In6P3As2Sb (P3m1) / PET-OMAD-S (machine-learned potential) / volume 27.7 Å³/atom
L10 AuCu (P4/mmm), biaxial ε_∥ = -0.5%, (001) plane / PET-OMat-S (machine-learned potential) / volume 14.9 Å³/atom; vs measured: unstrained AuCu (P4/mmm): volume 14.39 Å³/atom (diffraction)
Ge3N4 (trigermanium tetranitride) (I-43d), biaxial ε_∥ = -1.5%, (111) plane / PET-OMAD-S (machine-learned potential) / volume 11.0 Å³/atom
CaIn (Pm-3m) / MACE-MPA-0 (machine-learned potential) / volume 28.9 Å³/atom
GaAl2P2N (P3m1) / MACE-MPA-0 (machine-learned potential) / volume 17.0 Å³/atom
HfZr2N3 (C2/m), -1% [001] uniaxial strain / GGA-PBEsol / volume 11.6 Å³/atom
cristobalite-type boron orthophosphate (I-4), biaxial ε_∥ = +2.25%, (001) plane / AM05 / volume 11.3 Å³/atom; vs measured: unstrained BPO4 (I-4): volume 10.38 Å³/atom (diffraction)
Ba2BiTaO6 (Fm-3m) / r²SCAN / volume 16.0 Å³/atom
ordered CdSe0.2Te0.8 (C2/m) / PET-OMAD-S (machine-learned potential) / volume 26.1 Å³/atom
TaWS2Te2 (P-6m2) / PBE+D3(BJ) / volume 21.2 Å³/atom
MoPbS4 (Cmmm) / GGA-PBEsol / volume 22.6 Å³/atom
CdSnSTe (R3m) / PET-OMat-S (machine-learned potential) / volume 27.2 Å³/atom
BiSbSeTe2 (Cm) / PET-OMat-S+D3(BJ) (machine-learned potential) / volume 31.4 Å³/atom
ordered PbZr0.5Ti0.5O3 (Pmm2), biaxial ε_∥ = +0.5%, (001) plane / r²SCAN / volume 13.9 Å³/atom
CsLaSn2O6 (I-42m) / GGA-PBE / volume 14.8 Å³/atom
MoNbCN (R3m), at a pressure of 6 GPa / MACE-MPA-0 (machine-learned potential) / volume 10.5 Å³/atom
CuSe2O5 (copper(II) diselenite) (C2/c), biaxial ε_∥ = -0.75%, (010) plane / SevenNet-0+D3(BJ) (machine-learned potential) (remark: not the ground state) / volume 13.4 Å³/atom; vs measured: unstrained CuSe2O5 (C2/c): volume 13.97 Å³/atom (292 K, diffraction)
AuCu5I6 (P3m1), +2% biaxial strain in the (11-20) plane / GFN1-xTB (tight binding) / volume 31.2 Å³/atom
HfNb2SnO8 (P-4m2) / MACE-MPA-0 (machine-learned potential) / volume 11.8 Å³/atom
HfNbV2O8 (C2/m), AFM stacking of FM (110) layers / DFT-LDA / volume 10.7 Å³/atom
SbSI (antimony sulphoiodide) (Pnma), +2.25% [001] uniaxial strain / PET-OMAD-S+D3(BJ) (machine-learned potential) / volume 26.6 Å³/atom; vs measured: unstrained SbSI (Pnma): volume 29.73 Å³/atom (diffraction)
ordered Hg0.5Zn0.5Se (R3m) / Stillinger-Weber (force field) / volume 25.3 Å³/atom
CoNiB2 (Amm2) / PET-MAD-S 1.6 (machine-learned potential) / volume 7.7 Å³/atom
Cu3Al (P-3m1) / SevenNet-0 (machine-learned potential) / volume 12.5 Å³/atom